Simulation summary

PET-MAD-S 1.6 (machine-learned potential) predicts that BaLaCd10 (space group Pmmm) (remark: without LO-TO splitting) has a highest zone-center phonon of 149 cm⁻¹. PET-OMat-S (machine-learned potential) gives hafnium titanium niobium nitride (HfTi<sub>3</sub>Nb<sub>2</sub>N<sub>6</sub>) (space group P4/mmm, No. 123) a formation energy of -1.49 eV per atom. PBE+D3 predicts that TlGaTe2 (space group P-6m2) (remark: doubtful: it includes the strain energy of another functional's geometry) has a formation energy of -0.21 eV per atom. DFT (PBEsol) gives RbZn4As3 (space group P4/mmm) a lattice constant a of 4.129 Å, a lattice constant c of 10.21 Å, a density of 5.452 g/cm³, a mean distance to the nearest neighbour of 2.643 Å, a shortest distance from Zn to its first shell of neighbours of 2.487 Å and a longest distance from Zn to its first shell of neighbours of 3.225 Å. Experiment gives it a = 4.171, c = 10.355 Å (200 K, diffraction). PW91 predicts that Sn (space group Fm-3m) (remark: doubtful: it includes the strain energy of another functional's geometry) has an energy relative to the β-tin structure of 31.48 meV/atom. DFT (PBE) gives cadmium zinc selenide (Cd<sub>2</sub>ZnSe<sub>3</sub>) (space group I-4m2, No. 119) (-1% biaxial strain in the (001) plane) a volume of 27.4 Å³ per atom. r2SCAN meta-GGA predicts that AlB2N3 (space group Cmc21) (at 12 GPa) (remark: doubtful) has a hole mass (harmonic mean over directions) of 1.111 m_e. HSE06 hybrid DFT gives a sheet of In2SbF (remark: doubtful) an ionization energy of 4.61 eV. DFT (PBE) gives GaAlAsSb (space group P3m1, No. 156) (-1.5% biaxial strain in the (0001) plane) a strain normal to the (0001) plane of 0.625 %. SevenNet-l3i5 (machine-learned potential) predicts that LiBiHfZrO<sub>6</sub> (space group I-4, No. 82) has a volume of 13.5 Å³ per atom. DFT (PBEsol) gives NaCl-type thallium bromide (-1.2% uniaxial strain along [001]) a volume of 35.0 Å³ per atom. As measured, unstrained TlBr (Pm-3m) has a volume of 31.52 Å³/atom (diffraction). r2SCAN meta-GGA predicts that BePr<sub>3</sub>PSe<sub>4</sub> (space group P-43m, No. 215) has a magnetic moment of 0.67 μB per atom. r2SCAN meta-GGA predicts that indium gallium aluminum arsenide (InGaAlAs<sub>3</sub>) (space group P3m1, No. 156) has a hole mass (harmonic mean over directions) of 0.141 m_e. r2SCAN meta-GGA predicts that Fe2PtNi (space group P2/m) (remark: doubtful: it includes the strain energy of another functional's geometry) has a formation energy of -0.12 eV per atom. HSE06@PBE gives NaAu3Se2 (space group P-3m1) a calculated smallest direct gap of 1.787 eV. SCAN gives lead hafnium tin oxide (Pb<sub>3</sub>Hf<sub>2</sub>SnO<sub>9</sub>) (space group Cm, No. 8) (remark: doubtful: it includes the strain energy of another functional's geometry) a formation energy of -2.41 eV per atom. r2SCAN meta-GGA predicts that ordered Si<sub>0.5</sub>Ge<sub>2.5</sub>N<sub>4</sub> (space group Pm, No. 6) has a calculated band gap of 3.01 eV. PET-OMAD-S (machine-learned potential) gives TaSiC2 (space group P3m1) (+2.25% uniaxial strain along [0001]) a volume of 12.3 Å³ per atom. r2SCAN meta-GGA predicts that lanthanum yttrium scandium oxide (LaYSc<sub>2</sub>O<sub>6</sub>) (space group R32, No. 155) (at 8 GPa) has a hole mass (harmonic mean over directions) of 0.829 m_e. DFT (PBE) predicts that PrTiO2S (space group P4/mmm) (remark: not the ground state) has a formation energy of -2.54 eV per atom. MACE-MPA-0 (machine-learned potential) gives 9R-barium germanate an elastic Debye temperature of 432.3 K. r²SCAN+D3(BJ) gives magnesium tin antimonide (MgSnSb<sub>2</sub>) (space group R3m, No. 160) (remark: doubtful: it includes the strain energy of another functional's geometry) a formation energy of -0.14 eV per atom. PET-OMat-S (machine-learned potential) predicts that bismuth aluminum sulfide (BiAlS<sub>3</sub>) (space group P2<sub>1</sub>/m, No. 11) has a bulk modulus of 41 GPa. LDA+U gives strontium hafnium titanium oxide (Sr<sub>3</sub>HfTiO<sub>7</sub>) (space group I4mm, No. 107) an electron effective mass of 0.71 electron masses.